Simulation summary

1. CsKCdSn (space group Amm2), neutral Cs vacancy, 32-atom cell, from the pure elements: GGA-PBEsol E<sub>f</sub> 1.23 eV
2. cadmium carbodiimide (CdCN<sub>2</sub>) (space group R-3m, No. 166), (10-10) face, 5.1 Å film: DFT-LDA work function Φ 5.11 eV
3. intermetallic La<sub>6</sub>RuPt<sub>2</sub>Pd (space group R3, No. 146): GGA-PBEsol near-Fermi-level density of states (DOS, window half-width ≈ 0.4 eV) 0.820 states/eV per atom
4. PdPbF6 (space group R-3m), neutral H interstitial, 32-atom cell, from the pure elements: r²SCAN+rVV10 E<sub>f</sub> -0.21 eV
5. full-Heusler AuBa<sub>2</sub>Sb(110) slab, 8.6 Å film: PBEsol+D3 electron affinity (EA) 2.79 eV
6. intermetallic PdNi<sub>5</sub>(10-10) slab (space group P-62m, No. 189), 7.5 Å film: GGA-PBEsol magnetic moment 0.68 μ_B/atom
7. orthorhombic CsRb4Br5 (space group Immm), K-on-Rb substitution (site 2 of 2), site fraction 1/12: r²SCAN substitutional energy 0.07 eV
8. PdCrO<sub>4</sub> (palladium chromium oxide) (space group I4<sub>1</sub>md, No. 109), (100) face, 9.5 Å film: HSE (remark: doubtful) calculated energy gap 0.91 eV
9. Mn<sub>3</sub>CdGe<sub>2</sub> (manganese cadmium germanide) (space group P6/mmm, No. 191): MACE-MPA-0 (machine-learned potential) (remark: doubtful: it relaxed to a cell whose proportions differ from the given one's by over 8%) G<sub>Hill</sub> 54.18 GPa, Young's modulus (Voigt–Reuss–Hill average) 133.5 GPa, elastic constant C<sub>11</sub> 154.3 GPa, elastic constant C<sub>12</sub> 43.78 GPa, elastic constant C<sub>13</sub> 49.29 GPa, elastic constant C<sub>33</sub> 154.3 GPa
10. Sc<sub>2</sub>ZrGaN (scandium zirconium gallium nitride) (space group P4/mmm, No. 123), neutral native N interstitial (N<sub>i</sub>), 40-atom cell: GGA-PBEsol near-Fermi-level density of states (DOS, window half-width ≈ 0.4 eV) 0.477 states/eV per atom
11. KAsF6 (space group C2/m): GGA-PBEsol (remark: without LO-TO splitting) highest-frequency Γ mode without LO–TO splitting 670 cm⁻¹ [observed: KAsF6 (R-3): highest zone-centre phonon 703 cm⁻¹ (powder, infrared absorption)]
12. LaZrTe<sub>3</sub> (lanthanum zirconium telluride) (space group C2/m, No. 12), (110) face, 7.8 Å film: HSE12s (remark: doubtful: it includes the strain energy of another functional's geometry) surface energy σ 0.47 J/m²
13. orthorhombic Ti3NTe (space group Cmcm), neutral vacant titanium site (site 1 of 2), supercell size: 30 atoms: GGA-PBEsol near-Fermi-level density of states (DOS, window half-width ≈ 0.4 eV) 0.705 states/eV per atom
14. In<sub>2</sub>TiF<sub>6</sub> (indium titanium fluoride) (space group C2/m, No. 12): r²SCAN (remark: doubtful: it relaxed to a cell whose proportions differ from the given one's by over 8%) cell volume per atom 18.0 Å³/atom
15. InGa<sub>4</sub>Sb<sub>5</sub> (indium gallium antimonide) (space group Imm2, No. 44): r²SCAN+D4 median optical transition energy 3.151 eV
16. YCoAl2, (001) film, about 14 Å thick: HSE near-Fermi-level density of states (DOS, window half-width ≈ 0.2 eV) 0.424 states/eV per atom